According to PET-MAD-S 1.6 (machine-learned potential), RhSi (No. 14) has a volume of 13.2 Å3/atom. Experimentally, it has a volume of 13.04 Å³/atom (diffraction).